Computed values

HISS gives Sc2Pt9Ga (P4/mmm) an average DOS within approximately ±0.4 eV of the Fermi level of 0.464 states/eV per atom.

DFT-PBEsol predicts that BaFSbTe₂ (P4/mmm) has an E_form of -1.31 eV atom⁻¹.

DFT (LDA) predicts that ordered In₀.₅Ga₀.₅Se₀.₅Te₀.₅ (P6̄m2) has an E_form of -0.35 eV atom⁻¹.

MACE-MPA-0 (machine-learned potential) predicts that TiMoCo₆ intermetallic (P6̄m2) has an E_form of -0.14 eV atom⁻¹.

DFT-PBEsol predicts that Co₂ZrSi₂ (cobalt zirconium silicide) (I4/mmm) (uniaxial [100] strain of -2%) has a V/N of 13.0 A^3/atom.

DFT (LDA) gives GdAlH₆ (gadolinium aluminum hydride) (R3̄m) a magnetic moment per atom of 0.88 μB per atom.

hybrid DFT (HSE06) gives Ti (P6/mmm) (-0.5% uniaxial strain along [0001]) a V/N of 16.9 A^3/atom. In experiments on unstrained Ti (P63/mmc), the volume is 17.66 Å³/atom (diffraction).

DFT (r2SCAN) predicts that CoAgAl₂ intermetallic (Fm3̄m) (at 2.5 GPa) has a V/N of 13.4 A^3/atom.

r²SCAN+D3(BJ) gives C₄H₅BrN₂O (P1̄) (at 1 GPa) (remark: without LO-TO splitting) a highest Γ-point phonon frequency of 3617 cm-1.

rVV10 gives C₂₀H₂₀F₆O₄PS₁₂ (P1̄) (at 3 GPa) a lowest optical phonon frequency at Γ (imaginary shown as negative) of 44.19 cm-1.

hybrid DFT (HSE06) gives ordered Fe₂CoSn₀.₂₅Ge₀.₇₅ (P4̄3m) a V/N of 12.8 A^3/atom.

LDA (VWN) gives Pt₂TaTe₆ (platinum tantalum telluride) (C2/m) an average DOS within approximately ±0.2 eV of the Fermi level of 0.644 states/eV per atom.